First-principles data

r2SCAN meta-GGA predicts that zinc silicate phase III has a volume per atom of 12.4 Å3/atom. Experiment gives Zn2SiO4 (R-3) a volume of 12.52 Å³/atom (diffraction).